DFT results

Compound; Space group; experiment; Method; Cell volume per atom [Å³ per atom]
C2Er2Lu; P-3m1, #164; -; r2SCAN meta-GGA; 19.1
B2CoFe4P; I4/mcm, #140; -; r2SCAN meta-GGA; 9.5
Cu9O8Pb2; P-1, #2; -; r²SCAN+U+rVV10; 14.3
AlCr2Te4; P-3m1, #164; -; r2SCAN meta-GGA; 27.7
N2WZr; Pnma, #62; -; r2SCAN meta-GGA; 11.1
CuO5SbZr; Cc, #9; -; r²SCAN+rVV10; 12.1
Ti2MnNiGeSi; Pmn21; -; r²SCAN+rVV10; 13.8
As4Bi2Sn2Sr; P-3m1, #164; -; DFT (PBEsol); 27.2
HfP2Se12; P1, #1; -; r²SCAN+rVV10; 29.6
ErFeZn2; Cmm2, #35; -; r2SCAN meta-GGA; 17.5
OZn; P63/mmc, #194; OZn (P63mc): volume 11.90 Å³/atom (298 K, diffraction); r2SCAN meta-GGA; 9.8
BaO7W2; C2/c, #15; -; r2SCAN meta-GGA; 14.5